Simulation summary

| formula | space group | case | theory | remark | result | expt. |
|---|---|---|---|---|---|---|
| Hg2Sb2O7 | Fd-3m | neutral O vacancy (2-fold site), 44-atom cell | optB88-vdW | - | computed widest gap near the Fermi level 0.678 eV; computed gap between filled and empty levels 0.678 eV | - |
| tetragonal Cu2Se4SnZn | I-42m | point defect Mg_Sn, 1 in 5 | HSE06 | - | computed widest gap near the Fermi level 0.777 eV; computed gap between filled and empty levels 0.000 eV | undoped Cu2Se4SnZn (I-4): band gap = 1.05 eV (single crystal, electrolyte electroreflectance) |
| Cd3ZnS2Te2 | Pmm2 | P substituting for Te (next to 2 Cd and 2 Zn), 1 in 8 | HSE06 | - | computed widest gap near the Fermi level 1.207 eV; computed gap between filled and empty levels 0.000 eV | - |
| triclinic K2Mo2O7 | P-1 | - | r2SCAN0 | - | computed widest gap near the Fermi level 6.093 eV; computed gap between filled and empty levels 6.093 eV | - |
| pseudo-hollandite Cr5S8Tl | - | - | B3LYP | not the ground state | computed widest gap near the Fermi level 1.945 eV; computed gap between filled and empty levels 1.945 eV; largest spin moment on one atom 2.928 μB | - |
| monoclinic AlBrH6O4 | C2/c | - | HSE06 | - | computed widest gap near the Fermi level 6.136 eV; computed gap between filled and empty levels 6.136 eV | - |
| monoclinic GaInN3Sc | Cc | - | HISS | - | computed widest gap near the Fermi level 3.972 eV; computed gap between filled and empty levels 3.972 eV | - |
| monoclinic Cd2SSe2Zn | Pm | point defect Te_Se (site 3 of 4), 1 in 8 | HSE06 | - | computed widest gap near the Fermi level 1.553 eV; computed gap between filled and empty levels 1.553 eV | - |
| rhombohedral Ga3In4Sb7 | R3 | neutral point defect V_Sb (site 1 of 3), 28-atom cell | HSE06 | - | computed widest gap near the Fermi level 0.216 eV; computed gap between filled and empty levels 0.000 eV | - |
| K2CdSn | Cmcm | neutral Sn interstitial, 32-atom cell | HSE06 | doubtful | computed widest gap near the Fermi level 0.376 eV; computed gap between filled and empty levels 0.376 eV | - |
| Y2CdSe4 | I41/amd | Bi substituting for Se, 1 in 16 | PBE0 | doubtful | computed widest gap near the Fermi level 0.706 eV; net spin moment of the cell 3 μB; largest spin moment on one atom 0.706 μB | - |
| InAl7N8 | Pm | neutral N vacancy (site 3 of 8), 32-atom cell | r2SCANh | doubtful: the moment doesn't fit the electron count, so bands are partly filled on this k-mesh | computed widest gap near the Fermi level 2.528 eV; computed gap between filled and empty levels 0.000 eV; net spin moment of the cell 0.750 μB; largest spin moment on one atom 0.043 μB | - |
| monoclinic ordered In0.5Al0.5I2 | P21/m | neutral point defect I_i, 24-atom cell | HSE12s | doubtful: a hybrid seldom loses a moment, so this one has probably kept a false state from its start | computed widest gap near the Fermi level 2.241 eV; computed gap between filled and empty levels 0.000 eV; net spin moment of the cell 0.000 μB; largest spin moment on one atom 0.000 μB | - |
| monoclinic CdPb4STe4 | C2/m | neutral point defect V_Pb (next to 6 Te), 30-atom cell | TASK | doubtful: the moment doesn't fit the electron count, so bands are partly filled on this k-mesh | computed widest gap near the Fermi level 1.388 eV; computed gap between filled and empty levels 0.000 eV | - |
| monoclinic In2N4ScY | P21/m | neutral point defect Sc_Y, 32-atom cell | HSE06 | - | computed widest gap near the Fermi level 2.160 eV; computed gap between filled and empty levels 2.160 eV | - |
| Sr2Zn2Sb2O | P63/mmc | neutral Sr interstitial, 42-atom cell | PBEsol+D3 | - | computed widest gap near the Fermi level 0.650 eV; computed gap between filled and empty levels 0.000 eV | - |
| Cs2CuAuCl6 | I4/mmm | - | HSE06 | - | computed widest gap near the Fermi level 2.528 eV; computed gap between filled and empty levels 1.589 eV | - |
| orthorhombic CrMg2N4Sr | Pmn21 | point defect P_N (site 1 of 3), 1 in 16 | MGGAC | - | computed widest gap near the Fermi level 1.676 eV; computed gap between filled and empty levels 1.676 eV | - |
| monoclinic N2O3Ti2Zr | C2/m | point defect C_N (next to 4 Ti), 1 in 12 | RS-DDH | - | computed widest gap near the Fermi level 1.526 eV; computed gap between filled and empty levels 1.526 eV; net spin moment of the cell 1 μB; largest spin moment on one atom 0.328 μB | - |
| HfSiO4 | I41/amd | Ba substituting for Hf, 1 in 8 | DD-r2SCANH | - | computed widest gap near the Fermi level 6.127 eV; computed gap between filled and empty levels 1.433 eV; net spin moment of the cell 2 μB; largest spin moment on one atom 0.267 μB | undoped HfSiO4 (amorphous): band gap = 6.0 eV |
| rhombohedral ordered Cd0.5Zn0.5Te | R3m | point defect Cu_Zn, 1 in 7 | r2SCAN+D4 | - | computed widest gap near the Fermi level 1.281 eV; computed gap between filled and empty levels 0.000 eV | - |
| Ac2MnNiO6 | C2/m | - | HSE06 | - | computed widest gap near the Fermi level 2.619 eV; computed gap between filled and empty levels 2.619 eV; largest spin moment on one atom 2.835 μB | - |
| Sr2H2BrI | P4mm | Te substituting for Br, 1 in 4 | PBEsol | - | computed widest gap near the Fermi level 2.254 eV; computed gap between filled and empty levels 0.000 eV | - |
| orthorhombic Br3CuK2 | Pnma | point defect I_Br (site 1 of 3), 1 in 24 | r2SCAN+D4 | - | computed widest gap near the Fermi level 2.431 eV; computed gap between filled and empty levels 2.431 eV | - |
| trigonal Cd3Hg2MgTe6 | P3m1 | - | DSH | - | computed widest gap near the Fermi level 1.124 eV; computed gap between filled and empty levels 1.124 eV | - |
| orthorhombic Br3CdIn | Pnma | - | HSE06 | - | computed widest gap near the Fermi level 3.051 eV; computed gap between filled and empty levels 3.051 eV | - |
| C40 CrSi2 | P6222 | - | r2SCAN0+SOC | - | computed widest gap near the Fermi level 2.174 eV; computed gap between filled and empty levels 2.174 eV | band gap = 0.3 eV (approximate) |
| monoclinic LaSe2 | P21/c | point defect S_Se (next to 1 Se), 1 in 16 | HSE06 | - | computed widest gap near the Fermi level 0.902 eV; computed gap between filled and empty levels 0.902 eV | LaSe2 (P21/c): band gap = 1.06 eV (film, optical transmission) |
| rhombohedral GaS | R-3m | - | DSH | - | computed widest gap near the Fermi level 2.802 eV; computed gap between filled and empty levels 2.802 eV | GaS (3-layer polytype, R-3m): band gap = 2.55 eV (film, room-temperature photoluminescence) |
| TiMo2Se2Te4 | P3m1 | Br substituting for Te (site 2 of 4), 1 in 16 | HSE06 | - | computed widest gap near the Fermi level 0.620 eV; computed gap between filled and empty levels 0.000 eV; net spin moment of the cell 0.989 μB; largest spin moment on one atom 0.142 μB | - |
| triclinic HInS | P-1 | point defect As_S, 1 in 8 | TM | - | computed widest gap near the Fermi level 0.988 eV; computed gap between filled and empty levels 0.125 eV | - |
| ordered W0.4Mo0.6Se2 | - | isolated sheet | TASK | - | computed widest gap near the Fermi level 1.629 eV; computed gap between filled and empty levels 1.629 eV | - |